With r²SCAN+D3(BJ), we obtain for ordered ZrS$_{0.5}$Se$_{1.25}$Te$_{0.25}$ (P3m1, No. 156) an average volume per atom of 25.4 Å^3/atom.
Calculations on TaGe$_2$ (tantalum digermanide) (Fddd, No. 70) with PET-OMAD-S (machine-learned potential) yield an average volume per atom of 17.6 Å^3/atom. Experiment gives TaGe2 (P6222) a volume of 15.79 Å³/atom (diffraction).
Calculations on cubic strontium ferromolybdate with GGA-PBEsol yield an average volume per atom of 12.2 Å^3/atom. When Sr2FeMoO6 (I4/mmm) is measured, the volume is 12.28 Å³/atom (diffraction).
With r²SCAN, we obtain for MgAl$_{10}$O$_{16}$ (R3m, No. 160) (-0.8% uniaxial strain parallel to [1$\bar{1}$00]) an average volume per atom of 9.2 Å^3/atom.